DFT results

AgBi$_3$Na$_2$S$_6$ (C2/m) (biaxial ε$_∥$ = -0.5%, (001) plane) was studied in PBE, where its hole effective mass (harmonic mean over directions) equals 0.516 mₑ, its total energy per atom referenced to zero strain equals 0.332 meV/atom and its average in-plane stress (tensile positive) equals -0.451 GPa. Within LDA, TaPbSe2 (P-6m2) (-2% uniaxial strain along [11-20]) is found to have an avg. transverse strain ε$_T$ of 0.399 %. In experiments on WSe2 (P63/mmc), the smallest direct gap is 1.69 eV (as the energy of the A exciton, extrapolated to 0 K, by reflectance contrast spectroscopy, on a flake 20 nm thick). Within PBE+D3(BJ), 2H-WSe2 (P63/mmc) (-1.5% biaxial strain in the (0001) plane) is found to have a theoretical direct gap E$_g$,dir of 1.761 eV. Within MACE-MPA-0 (machine-learned potential), CrMo$_2$N$_3$ (R$\bar{3}$) is found to have a polycrystalline shear modulus in the Voigt-Reuss-Hill approximation of 193.7 GPa, a polycrystalline Young's modulus (Hill) of 500.9 GPa, an elastic stiffness c11 of 623.7 GPa, an elastic stiffness c12 of 260.6 GPa, an elastic stiffness c13 of 277.7 GPa and an elastic stiffness c33 of 779.0 GPa.